r2SCAN run on GaBe2PN4 (space group Pc) finished: crystallographic density Dx = 4.20 g/cm^3, decomposition energy (negative if stable) = 3 meV per atom, cohesive energy = 5.14 eV/atom
RPBE run on Re2WRuNi2O12 (space group Cmmm), (010) facet finished: RPBE adsorption energy of H = -0.60 eV, adsorption energy of OH calculated with the RPBE functional = 0.11 eV, RPBE adsorption energy difference ΔE_H − ΔE_OH = -0.71 eV
r2SCAN run on tetragonal spinel Rh2CuO4 finished: total magnetic moment per atom = 0.14 μB per atom
r2SCAN+rVV10 run on InBiBa2SeS4 (space group Cmc21) finished: total magnetic moment per atom = 0.00 μB per atom
r2SCAN run on Pt3Ni4Co2 (space group C2/m) finished: formation energy = -0.09 eV/atom
r2SCAN run on CdPt2Fe (space group I4/mmm) finished: total magnetic moment per atom = 0.99 μB per atom
r2SCAN run on Lu2GdCs3O6 (space group P63/mcm) finished: calculated E_gap = 2.95 eV
r2SCAN+rVV10 run on Th2LaON3 (space group R-3m), (0001) facet finished: E_vac − E_VBM (semilocal DFT) = 3.64 eV, electron affinity Eea calculated with a semilocal XC functional = 2.01 eV
G0W0 with spin-orbit coupling run on Al4CdAs2S4 (space group C222) finished: calculated E_gap = 3.05 eV
r2SCAN run on HoLiTe2 (space group I41/amd) finished: bulk modulus K = 39 GPa
r2SCAN run on Al4CuPt (space group P4/mmm), (001) facet finished: surface energy per unit area = 1.65 J/m^2
r2SCAN run on V2NaO5 (space group C2/m) finished: average surface energy γ_avg of the Wulff particle = 0.61 J/m^2, surface area fraction of the dominant form on the equilibrium crystal shape = 35 %, Wulff shape flatness = 1.46, Wadell sphericity of the Wulff polyhedron = 0.86, energy of formation of a 5 nm nanocrystal = -2.493 eV/atom
r2SCAN run on GaPtPd2 (space group P4/mbm) finished: volume = 14.8 A^3/atom
r2SCAN run on K3Au4Te4 (space group P63/mmc) finished: volume = 34.1 A^3/atom
r2SCAN+rVV10 run on AlIn6As7 (space group R3) finished: calculated E_gap = 0.47 eV
r2SCAN run on InHg5Ba2 (space group Pmmn) finished: crystallographic density Dx = 9.37 g/cm^3, decomposition energy (negative if stable) = 36 meV per atom, cohesive energy = 1.57 eV/atom, density of states at the Fermi energy = 0.58 per eV per atom
HSE06 run on Rb6V2O9 (space group P21) finished: calculated E_gap = 4.91 eV
r2SCAN+rVV10 run on BiLuAsCl3 (space group P-3) finished: total magnetic moment per atom = 0.00 μB per atom
r2SCAN+rVV10 run on InYO2 (space group R-3m) finished: crystallographic density Dx = 5.98 g/cm^3, decomposition energy (negative if stable) = 315 meV per atom, cohesive energy = 5.71 eV/atom
PBE0 run on rosiaite-type calcium metaantimonate finished: calculated smallest direct gap = 5.99 eV, crystallographic density Dx = 5.23 g/cm^3
r2SCAN+U run on MgCu16Gd7O32 (space group P1) (remark: the magnetic order is undecided) finished: maximum local magnetic moment = 6.89 μ_B, magnetization = 1.06 T, energy of the lowest non-ferromagnetic order relative to the ferromagnetic state = 0.0 meV per magnetic atom
r2SCAN run on SnAuO4 (space group Cmmm) finished: shear modulus μ = 66 GPa, elastic modulus (E) = 178 GPa
r2SCAN+rVV10 run on In7Cd6Ag4Li3S20 (space group I-4) finished: bulk modulus K = 53 GPa
r2SCAN run on gold (Au) (space group Im-3m), (321) facet finished: E_vac − EF = 5.11 eV; vs measured: Au (phase not stated): work function = 5.1 eV (clean surface in vacuum)
r2SCAN run on Sb4B3N3 (space group P321) finished: volume = 22.5 A^3/atom
r2SCAN+rVV10 run on CeBa2N2 (space group P4/nmm) finished: volume = 27.4 A^3/atom
r2SCAN run on Pt44La15B16 (space group I4/mmm) finished: calculated E_gap = 0.00 eV
G0W0@r2SCAN (with r2SCAN's spin-orbit coupling added) run on Bi2Se2S (space group Pnma) finished: smallest vertical gap minus band gap by single-shot GW including spin-orbit effects = 0.08 eV
r2SCAN run on Pt18Co6BP3 (space group P4/mmm) finished: total magnetic moment per atom = 0.61 μB per atom
r2SCAN run on SiN2 (space group Pa-3) finished: bulk modulus K = 351 GPa; vs measured: bulk modulus = 354 GPa
HSE06 run on PbBiO5N (space group C2221) finished: total magnetic moment per atom = 0.00 μB per atom
RPA on RPBE's orbitals, for r2SCAN's lowest face run on niobium metal (Nb) (space group Im-3m) finished: RPA surface energy = 2.49 J/m^2